Al5Co2 (No. 194), +1.6% biaxial strain in the (0001) plane by MEAM (force field) -> atomic volume 14.4 Å³ per atom [lab value: unstrained Al5Co2 (P63/mmc): volume 13.67 Å³/atom (diffraction)]
La2LiNi2 (No. 127) by PBE -> atomic volume 22.2 Å³ per atom
epsilon-gallium monotelluride by PBE+D4 -> atomic volume 29.7 Å³ per atom [lab value: GaTe (C2/m): volume 29.94 Å³/atom (diffraction)]
TiTaWCo9 (P3m1) by PET-OMat-S (machine-learned potential) -> atomic volume 11.7 Å³ per atom
MoNbSi6W (No. 42), -2.4% biaxial strain in the (001) plane by PET-MAD-S 1.6 (machine-learned potential) -> atomic volume 13.1 Å³ per atom
Ga3InO6 (No. 148), R-3 order with 12% unlike pairs by SevenNet-l3i5 (machine-learned potential) -> atomic volume 10.8 Å³ per atom
BiSbSe2Te (No. 160) by PET-OMat-S+D3(BJ) (machine-learned potential) -> atomic volume 29.2 Å³ per atom
O2P2Pb2Zn3 (No. 139) by PBE+D3(BJ) -> atomic volume 16.4 Å³ per atom
SbSe4Ta (No. 65) by MACE-MPA-0 (machine-learned potential) -> atomic volume 27.4 Å³ per atom
spinel MgO4Rh2 (No. 227), -1% uniaxial strain along [001] by PET-OMat-S (machine-learned potential) -> atomic volume 11.4 Å³ per atom [lab value: unstrained MgO4Rh2 (Fd-3m): volume 11.08 Å³/atom (diffraction)]
GeCSi6 (R3), -1% biaxial strain in the (0001) plane by PET-OMat-S (machine-learned potential) -> atomic volume 16.0 Å³ per atom
HfSSe (No. 160) by PBE+D3(BJ) -> atomic volume 22.9 Å³ per atom
tin monocarbide (SnC) (No. 156) by LDA -> atomic volume 16.0 Å³ per atom
AuC2N2Na (No. 148), +0.5% biaxial strain in the (0001) plane by SevenNet-l3i5 (machine-learned potential) -> atomic volume 18.4 Å³ per atom
N4Ti3Zr (No. 221) by r2SCAN -> atomic volume 10.2 Å³ per atom
CHf2N2Zr (No. 44), +1% biaxial strain in the (001) plane by LDA -> atomic volume 11.8 Å³ per atom
CdMgSe10Sn8 (No. 156) by r2SCAN -> atomic volume 32.3 Å³ per atom
zincblende indium monophosphide, +2% biaxial strain in the (001) plane by SCAN -> atomic volume 25.9 Å³ per atom [lab value: unstrained InP (F-43m): volume 25.41 Å³/atom (diffraction)]
GaInTe2 (No. 23), +1.2% biaxial strain in the (001) plane by PET-MAD-S 1.6 (machine-learned potential) -> atomic volume 31.4 Å³ per atom
TeO2 (P42/mnm) by PBEsol -> atomic volume 14.4 Å³ per atom [lab value: volume 14.50 Å³/atom (diffraction)]
B2CdCo (No. 38) by MACE-MPA-0 (machine-learned potential) -> atomic volume 11.3 Å³ per atom
SnSi5Ge6 (Pmm2), +1.5% uniaxial strain along [010] by GFN1-xTB (tight binding) -> atomic volume 23.9 Å³ per atom
carborundum (SiC) (No. 44) by PBE -> atomic volume 10.8 Å³ per atom [lab value: SiC (R3m): volume 10.33 Å³/atom (diffraction)]
CuAu-ordered GaAlAs2 (P-4m2) by PBE -> atomic volume 23.7 Å³ per atom
WReO6 (P4/mmm), at 2.5 GPa by vdW-DF-cx -> atomic volume 13.4 Å³ per atom
RbO4Cl (F-43m) by PBE+D3(BJ) -> atomic volume 18.8 Å³ per atom [lab value: volume 18.65 Å³/atom (diffraction)]
beta-GaSe (P63/mmc) by PBE+D3 -> atomic volume 25.1 Å³ per atom [lab value: volume 24.24 Å³/atom (diffraction)]
O6Pb2SnTi (No. 123) by PBE -> atomic volume 13.3 Å³ per atom
CuZr (Pm-3m), -1.6% uniaxial strain along [110] by MACE-MPA-0 (machine-learned potential) -> atomic volume 17.4 Å³ per atom
LiO6SbSr3 (No. 167) by PW91 -> atomic volume 14.6 Å³ per atom
CGeNbTi (No. 160) by PET-MAD-S 1.6 (machine-learned potential) -> atomic volume 13.9 Å³ per atom
CdHgTe2 (No. 156), +2% biaxial strain in the (0001) plane by PBEsol -> atomic volume 35.1 Å³ per atom